Calculated properties

Se2 Te2 Ti1 Zr1 [P3m1] was studied in rVV10, where its formation energy equals -0.96 eV per atom.
Within r2SCAN, CuAg2C3N3Se3 [Cm] is found to have a hole mass (harmonic mean over directions) of 0.596 m_e and a highest zone-centre vibration of the computed cell of 2202 cm⁻¹.
Ba2 Ca1 Nb1 O6 [C2/m] was studied in MACE-MPA-0 (machine-learned potential), where its lowest optical phonon at the zone centre (negative if imaginary) equals 23.71 cm⁻¹.
Within PBEsol, B2 Ga1 P3 [P3m1] (remark: without LO-TO splitting) is found to have a highest zone-center phonon of 752 cm⁻¹.
YNbO4 [P2/c] was studied in PET-OMAD-S (machine-learned potential), where its shear modulus (Hill average) equals 66.96 GPa, its Young's modulus (Hill average) equals 175.6 GPa, its Poisson's ratio (Hill average) equals 0.311, its longitudinal speed of sound in a polycrystal equals 6.574 km/s, its transverse speed of sound in a polycrystal equals 3.442 km/s and its elastic Debye temperature equals 500.2 K.
Ag3 F1 O4 Te1 [P-43m] was studied in HISS, where its calculated band gap equals 2.42 eV.
Experiment gives unstrained HfSiO4 (I41/amd) a volume of 10.73 Å³/atom (diffraction). Within HSE06, hafnon (hafnium silicate) ((110)-plane biaxial strain: -2%) is found to have a volume of 10.6 Å³ per atom.
RbTaSBr4 [C2] was studied in LDA, where its electron effective mass equals 0.84 electron masses.
B4 Nb3 Ti1 [Cm] was studied in MS-PBEl, where its density of states within about 0.2 eV of the Fermi level equals 0.277 states/eV per atom.
Fe1 Pd1 Pt2 [P4/mmm] (-1.5% [110] uniaxial strain) was studied in PBEsol+DMFT, where its largest lasting moment of a d shell in the paramagnet equals 2.929 μB and its largest instantaneous moment of a d shell equals 3.062 μB.
Ge1 V1 [P213] was studied in HISS, where its volume equals 13.7 Å³ per atom.
CsH2I [Pmmn] (+2.4% biaxial strain in the (001) plane, other dimensions held) was studied in PBEsol, where its lowest optical phonon at the zone centre (negative if imaginary) equals -119.5 cm⁻¹, its mean electronic relative permittivity equals 2.852 and its long-wavelength refractive index (mean over directions) equals 1.689.
In experiments on AgInTe2 (chalcopyrite, I-42d) at ambient pressure, the band gap is 0.95 eV (thermal gap at 0 K). Within PBEsol, chalcopyrite silver indium telluride (pressurized to 1 GPa) (remark: doubtful: the gap is so narrow that the bands may be crossed or inverted) is found to have a calculated band gap of 0.13 eV.
Within r2SCAN, Ni1 Ru1 Sc1 Sn1 [F-43m] is found to have a formation energy of -0.49 eV per atom.
Cs4PdPtH4 [Cmmm] was studied in r2SCAN+SOC, where its formation energy equals -0.34 eV per atom.
Within DD-PBE0, Br1 F1 Sn1 [C2/m] (pressurized to 2 GPa) is found to have a calculated smallest direct gap of 3.105 eV.
Within r2SCAN, As1 K2 Nb1 O6 [Fm-3m] is found to have a density of 4.976 g/cm³, a mean distance to the nearest neighbour of 2.042 Å, a lattice constant a of 7.700 Å and a mean distance from the As site to its 6 nearest neighbours of 1.854 Å.
FrInSe2 [R-3m] was studied in PET-MAD-S 1.6+D3(BJ) (machine-learned potential), where its elastic constant C44 equals 20.64 GPa, its Poisson's ratio (Hill average) equals 0.285, its longitudinal speed of sound in a polycrystal equals 3.201 km/s, its transverse speed of sound in a polycrystal equals 1.757 km/s and its elastic Debye temperature equals 186.3 K.
Cu1 La1 O2 [Pmma] was studied in MACE-MPA-0 (machine-learned potential), where its formation energy equals -2.17 eV per atom.
Within r2SCAN+SOC, Bi2 Pb1 Zn1 [I-42d] is found to have a volume of 36.6 Å³ per atom.
Within MACE-MPA-0 (machine-learned potential), RuPdZnGa [F-43m] is found to have a bulk modulus of 165 GPa.
Within LDA, C1 Ge3 Si3 Ta1 [Pmm2] is found to have a formation energy of 0.29 eV per atom.
Within r2SCAN, BaAuAl6 [P4/mmm] is found to have a formation energy of -0.35 eV per atom.
Within B3PW91, ordered Mg0.4Zn0.6Te [I-4m2] is found to have a calculated smallest direct gap of 2.692 eV.